LDA gives BCu2GaS4 (I-4) a formation energy of -0.6 eV per atom.

r2SCAN predicts that BaSe3 (Cmcm) has a density of 4.529 g/cm³, a mean distance to the nearest neighbour of 2.596 Å, a lattice constant a of 8.451 Å, a lattice constant b of 10.81 Å, a lattice constant c of 6.010 Å and a shortest distance from Ba to another atom of 3.289 Å. Measurements on BaSe3 (BaS3 type, P-421m) find a density of 5.52 g/cm³ (X-ray powder diffraction).

GW (G0W0@HSE06) predicts that tetradymite-type Sb2SeTe2 (+6.75% shear strain between [1-100] and [0001]) has a calculated smallest direct gap of 0.354 eV. When unstrained Sb2SeTe2 (R-3m) is measured, the band gap is 0.34 eV (296 K, optical transmission).

r²SCAN+rVV10 gives AuNiY (Imma) a density of states within about 0.2 eV of the Fermi level of 0.583 states/eV per atom.

PBEsol gives ScSnTe (P4/nmm) (+1% biaxial strain in the (001) plane) a lowest optical phonon at the zone centre (negative if imaginary) of 44.23 cm⁻¹.

r2SCAN predicts that AgCuSc2Se4 (I-42m) (+1.5% uniaxial strain along [001]) has a lattice constant a of 5.976 Å, a lattice constant c of 11.58 Å, a density of 4.636 g/cm³, a mean distance to the nearest neighbour of 2.498 Å, a shortest distance from Sc to its first shell of neighbours of 2.579 Å and a longest distance from Sc to its first shell of neighbours of 2.579 Å.

r2SCAN gives ordered Al1.5Ga0.5O3 (Pc) (+2% uniaxial strain along [010], other dimensions held) a lowest optical phonon at the zone centre (negative if imaginary) of 164.6 cm⁻¹, a mean electronic relative permittivity of 3.460 and a long-wavelength refractive index (mean over directions) of 1.860.

LDA predicts that ordered Cd0.5Hg0.5Se0.5Te0.5 (R3m) has a volume of 30 Å³ per atom.

r2SCAN predicts that ordered GaP0.4As0.4Sb0.2 (R3m) has a formation energy of -0.4 eV per atom.

PBEsol+D3 predicts that AsHSr (R3m) has a lowest optical phonon at the zone centre (negative if imaginary) of 126.8 cm⁻¹.

HSE06 predicts that ordered Mg0.2Cd0.8S0.4Te0.6 (R3m) has a lattice constant a of 4.430 Å, a lattice constant c of 54.30 Å, a density of 4.971 g/cm³ and a mean distance to the nearest neighbour of 2.638 Å.

r²SCAN+rVV10 gives Co3TaTi4 (P4/mmm) a volume of 14 Å³ per atom.